Formula, Space group, Case, Method, Result, experiment
HfMoP₂, Imm2, uniaxially strained by -2.4% along [100], DFT (PBE), lattice parameter a 3.186 Å; b lattice parameter 3.456 Å; lattice constant c 11.68 Å; volumetric mass density 8.684 g cm⁻³; mean nearest-neighbor separation 2.500 Å; shortest Hf–neighbor distance in the first coordination shell 2.589 Å, -
CdSn₄S₅, I4/mmm, -, DFT (PBEsol), lattice parameter a 4.036 Å; lattice constant c 28.33 Å; volumetric mass density 5.380 g cm⁻³; mean nearest-neighbor separation 2.698 Å; shortest Cd–neighbor distance in the first coordination shell 2.625 Å; longest Cd bond length in the first coordination shell 2.854 Å, -
FeCo₂NiB₂, Fmm2, -, DFT (PBEsol), lattice parameter a 4.160 Å; b lattice parameter 7.051 Å; lattice constant c 6.950 Å; volumetric mass density 8.277 g cm⁻³; mean nearest-neighbor separation 2.102 Å; shortest B–neighbor distance in the first coordination shell 2.080 Å, -
ZrTiSe₄, P4̄m2, at a pressure of 3 GPa, DFT (PBEsol), lattice parameter a 4.453 Å; lattice constant c 6.425 Å; volumetric mass density 5.931 g cm⁻³; mean nearest-neighbor separation 2.594 Å; shortest Se–neighbor distance in the first coordination shell 2.561 Å; longest Se bond length in the first coordination shell 3.340 Å, -
WPBr, -, free-standing 2D crystal, DFT (PBEsol), lattice parameter a 3.203 Å; mean nearest-neighbor separation 2.500 Å; vertical distance between the top and bottom atoms 3.436 Å, -
MgHg₂ZnO₄, Pmmm, -, r2SCAN meta-GGA, lattice parameter a 3.300 Å; b lattice parameter 4.615 Å; lattice constant c 6.584 Å; volumetric mass density 9.190 g cm⁻³; mean nearest-neighbor separation 2.307 Å; shortest Mg–neighbor distance in the first coordination shell 2.307 Å, -
MnFe₂Pd₄Ni₅, Pmm2, under biaxial strain of +2.4% in the (100) plane, DFT (PBEsol), lattice parameter a 3.579 Å; b lattice parameter 3.778 Å; lattice constant c 11.10 Å; volumetric mass density 9.802 g cm⁻³; mean nearest-neighbor separation 2.517 Å; shortest Mn–neighbor distance in the first coordination shell 2.584 Å, -
BaInP, I4₁md, at a pressure of 3 GPa, DFT (PBEsol), lattice parameter a 4.688 Å; lattice constant c 14.81 Å; volumetric mass density 5.779 g cm⁻³; mean nearest-neighbor separation 2.784 Å; shortest Ba–neighbor distance in the first coordination shell 3.296 Å; longest Ba bond length in the first coordination shell 3.593 Å, -
Ba₂ZrTiO₆, P4/mmm, -, DFT (PBEsol), lattice parameter a 5.749 Å; lattice constant c 4.101 Å; volumetric mass density 6.245 g cm⁻³; mean nearest-neighbor separation 2.174 Å; shortest Ti–neighbor distance in the first coordination shell 1.967 Å; longest Ti bond length in the first coordination shell 2.051 Å, -
phenacite-type trigermanium tetranitride, -, uniaxially strained by +2% along [0001], DFT (PBE), lattice parameter a 8.090 Å; lattice constant c 3.173 Å; volumetric mass density 5.057 g cm⁻³; mean nearest-neighbor separation 1.855 Å; shortest N–neighbor distance in the first coordination shell 1.850 Å; longest N bond length in the first coordination shell 1.870 Å, "unstrained Ge3N4 (phase not stated): density 5.25 g/cm³ (300 K); unstrained Ge3N4 (β, P63/m): a = 8.028, c = 3.077 Å"
hafnium(IV) silicate (HfSiO₄), I4̄m2, -, DFT-LDA, lattice parameter a 3.682 Å; lattice constant c 9.739 Å; volumetric mass density 6.805 g cm⁻³; mean nearest-neighbor separation 1.818 Å; shortest Si–neighbor distance in the first coordination shell 1.736 Å; longest Si bond length in the first coordination shell 1.864 Å, "HfSiO4 (tetragonal, I41/amd): density 7 g/cm³ (298 K)"
ZnPbO₂, P4mm, uniaxially strained by -0.8% along [110], rev-vdW-DF2, lattice parameter a 3.995 Å; lattice constant c 4.102 Å; volumetric mass density 7.726 g cm⁻³; mean nearest-neighbor separation 2.113 Å; shortest Pb–neighbor distance in the first coordination shell 2.369 Å; longest Pb bond length in the first coordination shell 2.369 Å, -
CuBiO3, R-3c, at 6 GPa, DFT (PBEsol), lattice parameter a 5.490 Å; lattice constant c 14.26 Å; volumetric mass density 8.579 g cm⁻³; mean nearest-neighbor separation 1.932 Å; average distance from the Bi site to its 6 nearest neighbors 2.164 Å, -
TaNbP₂, Imm2, -, DFT (PBE), lattice parameter a 3.331 Å; b lattice parameter 3.346 Å; lattice constant c 11.43 Å; volumetric mass density 8.752 g cm⁻³; mean nearest-neighbor separation 2.537 Å, -
perovskite barium zirconium trisulfide, Pnma, -, DFT (PBE), lattice parameter a 7.168 Å; b lattice parameter 10.04 Å; lattice constant c 7.027 Å; volumetric mass density 4.268 g cm⁻³; mean nearest-neighbor separation 2.677 Å; shortest Ba–neighbor distance in the first coordination shell 3.160 Å, "a = 7.061, b = 9.977 Å (distorted perovskite, Pnma setting, powder XRD, on the paper's own axes)"
SiGe3, P3m1, -, DFT-LDA, lattice parameter a 3.921 Å; lattice constant c 12.87 Å; volumetric mass density 4.767 g cm⁻³; mean nearest-neighbor separation 2.395 Å; shortest Ge–neighbor distance in the first coordination shell 2.371 Å; longest Ge bond length in the first coordination shell 2.442 Å, -